| crystal | space group | system | functional | remark | electron band mass [m₀] | measured |
|---|---|---|---|---|---|---|
| BaGe2O6Zn | R-3, #148 | - | PBEsol+D3(BJ)+U | - | 0.38 | - |
| C5H4N2O2 | P2_1/m, #11 | external pressure of 1 GPa | MS0 | doubtful | 2.88 | - |
| BaCd2K2S4 | C2/m, #12 | - | PBEsol+D3(BJ) | - | 0.30 | - |
| Au3CsK2Sb2 | R-3m, #166 | - | PBEsol+D3 | - | 0.11 | - |
| ScAg3As2O8 | C2/m | - | v2-sregTM | - | 0.37 | - |
| Br6C6 | P2_1/c, #14 | - | r2SCAN+D3(BJ)-ATM+SOC | - | 0.66 | - |
| C2H4O2SSe | Pc, #7 | external pressure of 6 GPa | r2SCAN+D3(BJ) | - | 0.80 | - |
| Ag2AuRbSe2 | C2/m, #12 | - | PBEsol | - | 0.34 | - |
| CrO6Zn3 | R3, #146 | - | mBJ | - | 1.10 | - |
| O2Sn | I4/m, #87 | - | PBEsol | - | 0.30 | O2Sn (rutile, P42/mnm): electron mass 0.24 m_e |
| Br14C20N4 | P-1, #2 | external pressure of 3 GPa | rVV10 | - | 1.46 | - |
| R-Nb2O5 | C2/m | - | PBEsol | - | 0.58 | Nb2O5 (phase not stated): electron mass 3 m_e (density-of-states) |
| rhombohedral In2O3 | - | +4.5% [1-100]/[11-20] shear strain | PBEsol | - | 0.15 | unstrained In2O3 (Ia-3): electron mass 0.3 m_e (crystalline) |
| Se4TeZr | C2/m, #12 | - | r2SCAN+rVV10 | - | 0.15 | - |
| CdI3Na | R-3, #148 | biaxially strained by -2% in the (0001) plane | PBEsol+D3(BJ) | - | 0.26 | - |
| C4H20Cl6Ir2O6 | P-1 | at 2 GPa | rVV10 | doubtful | 2.71 | - |
| Cu2S2SiTe | Imm2, #44 | - | r2SCAN | - | 0.29 | - |
| C2H8N2 | P2_1/c, #14 | external pressure of 4 GPa | r2SCAN+D4 | - | 0.57 | - |
| BrCl2Cu4I | I-4, #82 | - | AM05 | - | 0.18 | - |
| AlGa2In3P6 | Pm, #6 | external pressure of 6 GPa | r2SCAN | - | 0.36 | - |
| Hg4SeSnTe4 | Imm2, #44 | - | r2SCAN+rVV10 | - | 0.26 | - |
| Ga2STe2 | Imm2, #44 | biaxially strained by +1.5% in the (100) plane | optB88-vdW | - | 0.17 | - |
| Cd3Hg2S8Zn3 | P3m1, #156 | under uniaxial strain of -1.5% in the [0001] direction, other dimensions fixed | r2SCAN | - | 0.14 | - |
| Hf2Sn3S4Se6 | P3m1 | - | r2SCAN+D3(BJ) | - | 0.51 | - |
| CdCu2SSe3Si | Cm, #8 | - | LDA | - | 0.08 | - |
| BiScOS2 | P4/nmm | - | r2SCAN | - | 0.48 | - |
| Br3InK | R3, #146 | - | WC | - | 0.41 | - |
| zincblende CdSe | - | biaxially strained by +2.4% in the (110) plane | AM05 | - | 0.05 | CdSe (F-43m): electron mass 0.119 m_e (film, doped, 10.5 nm, 4.2 K, cyclotron resonance) |
| Mg3OSe2 | Immm, #71 | - | MS0 | - | 0.22 | - |
| C6H4ClN3 | P-1, #2 | external pressure of 0.5 GPa | rVV10 | - | 3.48 | - |
| C6HCl2N3O6 | C2 | at 1.5 GPa | HSE06+D3 | doubtful | 3.82 | - |
| AlInO3 | R3c, #161 | biaxially strained by -0.5% in the (0001) plane | SCAN+rVV10 | - | 0.32 | - |